{"compound": "ordered Ca2CdSb0.5As0.5Bi", "space_group": "Cm, no. 8", "system": "on the lattice of Ca4Zn2SbAsBi2", "method": "HSE06", "computed smallest direct gap [eV]": 0.865}
{"compound": "Mg3Zn3S2Se4", "space_group": "Cm", "system": "+2% uniaxial strain along [010], other dimensions held", "method": "revPBE0", "computed smallest direct gap [eV]": 3.699}
{"compound": "La3YS6", "space_group": "P3m1, no. 156", "system": "-0.5% biaxial strain in the (11-20) plane", "method": "r2SCAN50", "computed smallest direct gap [eV]": 5.552}
{"compound": "LiScSe2", "space_group": "P-3m1, no. 164", "method": "r2SCAN", "computed smallest direct gap [eV]": 2.292}
{"compound": "lithium scandate (LiScO2)", "space_group": "I4_1/amd, no. 141", "method": "evGW0@r2SCAN", "computed smallest direct gap [eV]": 6.857}
{"compound": "K2CuIrH6", "space_group": "P-3m1", "system": "-0.5% biaxial strain in the (0001) plane", "method": "GW (G0W0 from r2SCAN)", "computed smallest direct gap [eV]": 3.324}
{"compound": "ordered Mg2Sn0.5Ge0.5O4", "space_group": "P3m1, no. 156", "method": "SCAN+rVV10", "computed smallest direct gap [eV]": 3.274}
{"compound": "wurtzite beryllium telluride", "method": "DD-r2SCANH", "computed smallest direct gap [eV]": 3.889, "experimental value": "BeTe (F-43m): smallest direct gap 4.2 eV"}
{"compound": "NaCa2InCl6", "space_group": "R3", "method": "HLE17", "computed smallest direct gap [eV]": 4.706}
{"compound": "LaYCu2S4", "space_group": "P-3m1, no. 164", "system": "-0.75% biaxial strain in the (11-20) plane", "method": "M11", "computed smallest direct gap [eV]": 8.300}
{"compound": "Ga2CS", "space_group": "I-42d, no. 122", "system": "-3.6% biaxial strain in the (100) plane", "method": "HSEsol", "computed smallest direct gap [eV]": 2.135}
{"compound": "MgZn5S4Se2", "space_group": "P3m1, no. 156", "system": "-1% biaxial strain in the (0001) plane", "method": "DD-PBE0", "computed smallest direct gap [eV]": 2.971}
{"compound": "CrVO4-type gallium phosphate", "method": "PBEsol", "computed smallest direct gap [eV]": 3.426, "experimental value": "GaPO4 (P3121): band gap 7.1 eV"}
{"compound": "KNaSbH", "space_group": "P3m1, no. 156", "method": "HISS", "computed smallest direct gap [eV]": 2.115, "hole conductivity effective mass (directional harmonic mean) [m₀]": 0.660, "G_VRH [GPa]": 6.58, "Hill-averaged Young's modulus [GPa]": 17.14, "elastic stiffness constant C11 [GPa]": 35.79, "elastic stiffness constant C12 [GPa]": 14.06}
{"compound": "K4AgCl5", "space_group": "R-3m, no. 166", "method": "optPBE-vdW", "computed smallest direct gap [eV]": 2.935}
{"compound": "chalcopyrite-type zinc germanium phosphide", "method": "GLLB-SC", "computed smallest direct gap [eV]": 2.210, "experimental value": "smallest direct gap 2.37 eV (chalcopyrite, 298 K)"}
{"compound": "strontium hexafluoroplumbate (SrPbF6)", "space_group": "R-3, no. 148", "system": "+2.25% shear strain between [1-100] and [11-20]", "method": "HSE06", "computed smallest direct gap [eV]": 6.094}
{"compound": "BaHBrCl", "space_group": "Pm, no. 6", "method": "sX-LDA", "computed smallest direct gap [eV]": 5.742}
{"compound": "silicon phosphide (SiP)", "space_group": "R-3m, no. 166", "system": "+2% biaxial strain in the (0001) plane, other dimensions held", "method": "sX-LDA", "computed smallest direct gap [eV]": 1.840, "experimental value": "unstrained SiP (Cmc21): band gap 1.71 eV"}
{"compound": "Ba3GeSn2O9", "space_group": "P-3m1, no. 164", "method": "HSE06", "computed smallest direct gap [eV]": 2.346}
{"compound": "InGa2Al3Sb6", "space_group": "P3m1, no. 156", "system": "at 3 GPa", "method": "HSEsol", "computed smallest direct gap [eV]": 0.963}
{"compound": "Se", "space_group": "C2/m", "method": "DD-PBE0", "computed smallest direct gap [eV]": 1.520, "experimental value": "Se (P3221): smallest direct gap 1.95 eV (at an unstated temperature)"}
{"compound": "RbBaHgAs", "space_group": "F-43m", "method": "HSE06", "computed smallest direct gap [eV]": 1.492}
{"compound": "Cs2Cd2SSe2", "space_group": "C2/m, no. 12", "system": "-1% biaxial strain in the (100) plane", "method": "evGW@r2SCAN", "computed smallest direct gap [eV]": 3.029}
{"compound": "Cs2CdH4", "space_group": "I4/mmm, no. 139", "method": "HSE06", "computed smallest direct gap [eV]": 3.003}
{"compound": "ordered CdGe0.5Si0.5N2", "space_group": "I-4, no. 82", "method": "LDA", "computed smallest direct gap [eV]": 1.983}
{"compound": "Al2GaAs3", "space_group": "R3, no. 146", "system": "on the lattice of Al2GaP3", "method": "HSE06", "computed smallest direct gap [eV]": 2.360}
{"compound": "Sr2BiSbO6", "space_group": "R-3, no. 148", "system": "at 4 GPa", "method": "DD-RSH-CAM", "computed smallest direct gap [eV]": 5.071}
{"compound": "In2PAs", "space_group": "R3m", "method": "HSE03", "computed smallest direct gap [eV]": 0.581}
{"compound": "Na2PoI6", "space_group": "I4/m, no. 87", "method": "PBEsol0", "computed smallest direct gap [eV]": 3.372}
{"compound": "KZnP", "space_group": "P4/nmm, no. 129", "method": "LDA (VWN)", "remark": "doubtful: the gap is so narrow that the bands may be crossed or inverted", "computed smallest direct gap [eV]": 0.184}
{"compound": "rock-salt PbSe", "space_group": "Fm-3m", "system": "+1.5% shear strain between [110] and [001]", "method": "LDA", "computed smallest direct gap [eV]": 0.256, "experimental value": "unstrained PbSe (rocksalt, Fm-3m): smallest direct gap 0.29 eV (300 K)"}